First-principles data

At the DFT (PBEsol) level, GdSiO in C2/m shows a lattice parameter a of 6.574 Å, a length of lattice vector b of 3.798 Å, a unit-cell edge length c of 8.620 Å, a density of 6.424 g/cm^3, a mean nearest-neighbour distance of 2.306 Å and a conventional unit cell angle β of 104.7 °.

As measured, NbS2 (P-3m1) has a = 3.42, c = 5.938 Å (film, 293 K, synchrotron powder XRD). As measured, unstrained NbS2 (phase not stated) has a density of 4.4 g/cm³. According to r²SCAN+D3(BJ), 1T-NbS2 in P-3m1 (uniaxial [11-20] strain of +1%) has a lattice parameter a of 3.368 Å, a unit-cell edge length c of 5.856 Å, a density of 4.506 g/cm^3, a mean nearest-neighbour distance of 2.470 Å, a minimum first-shell distance around S of 2.470 Å and a maximum distance from S to its first-shell neighbors of 2.475 Å.

Experiment gives C28H20N2O2S2 (P21/c) a = 5.572 Å (single crystal, 123 K, single-crystal X-ray diffraction, on the paper's own axes). According to r²SCAN+D3(BJ), C28H20N2O2S2 in P2_1/c (0.5 GPa) (remark: doubtful: two programs disagree under rVV10) has a lattice parameter a of 5.427 Å and a length of lattice vector b of 11.28 Å.

Measurements on RbCoF3 (perovskite, Pm-3m) find a density of 4.76 g/cm³. At the r2SCAN meta-GGA level, RbCoF3 in P4/mmm shows a lattice parameter a of 4.080 Å, a unit-cell edge length c of 4.124 Å, a density of 4.872 g/cm^3 and a mean nearest-neighbour distance of 2.213 Å.

According to HSE06 hybrid DFT, MgGeZnSe3 in P3m1 (0.5 GPa) has a lattice parameter a of 3.874 Å, a unit-cell edge length c of 9.444 Å, a density of 5.401 g/cm^3, a mean nearest-neighbour distance of 2.715 Å, a minimum first-shell distance around Mg of 2.731 Å and a maximum distance from Mg to its first-shell neighbors of 2.734 Å.

In the lab, C6Cl4O2 (P21/c) shows a = 8.575, b = 5.69, c = 8.7 Å (single crystal, 100 K, single-crystal X-ray diffraction, on the paper's own axes). At the HSE06+D3 level, C6Cl4O2 in P2_1/c shows a lattice parameter a of 8.689 Å, a length of lattice vector b of 5.843 Å, a unit-cell edge length c of 8.722 Å, a density of 1.917 g/cm^3, a mean nearest-neighbour distance of 1.413 Å and a conventional unit cell angle β of 105.9 °.

At the HSE06 hybrid DFT level, Mg8SeTe7 in Pmm2 shows a lattice parameter a of 4.529 Å, a length of lattice vector b of 9.061 Å, a unit-cell edge length c of 12.77 Å, a density of 3.697 g/cm^3, a mean nearest-neighbour distance of 2.743 Å and a minimum first-shell distance around Se of 2.613 Å.

Experimentally, C5H6N2O5 (P-1) has a = 5.899, b = 6.929, c = 9.592 Å (single crystal, 298 K, single-crystal X-ray diffraction, on the paper's own axes). According to rVV10, C5H6N2O5 in P-1 (2 GPa) has a lattice parameter a of 5.705 Å, a length of lattice vector b of 6.369 Å, a unit-cell edge length c of 9.062 Å, a density of 1.940 g/cm^3, a mean nearest-neighbour distance of 1.125 Å and a minimum first-shell distance around N of 1.043 Å.

At the r2SCAN meta-GGA level, Cu2B2SSe3 in P1 shows a lattice parameter a of 6.012 Å, a length of lattice vector b of 6.012 Å, a unit-cell edge length c of 7.380 Å, a density of 5.366 g/cm^3 and a mean nearest-neighbour distance of 2.091 Å.

At the r2SCAN meta-GGA level, Zn4InPbSi2As8 in Amm2 (uniaxial [010] strain of -1%) shows a lattice parameter a of 8.119 Å, a length of lattice vector b of 8.056 Å, a unit-cell edge length c of 11.46 Å, a density of 5.489 g/cm^3, a mean nearest-neighbour distance of 2.421 Å and a minimum first-shell distance around In of 2.630 Å.

In the lab, Mo (cubic, Im-3m) shows a density of 10.2 g/cm³. According to DFT (PBEsol), A15 Mo has a lattice parameter a of 4.992 Å, a density of 10.25 g/cm^3 and a mean nearest-neighbour distance of 2.569 Å.

According to DFT (PBEsol), VMn2Si in P4/mmm (biaxial ε_∥ = +1.5%, (001) plane) has a lattice parameter a of 3.976 Å, a unit-cell edge length c of 2.836 Å, a density of 6.999 g/cm^3, a mean nearest-neighbour distance of 2.442 Å, a minimum first-shell distance around Mn of 2.442 Å and a maximum distance from Mn to its first-shell neighbors of 2.442 Å.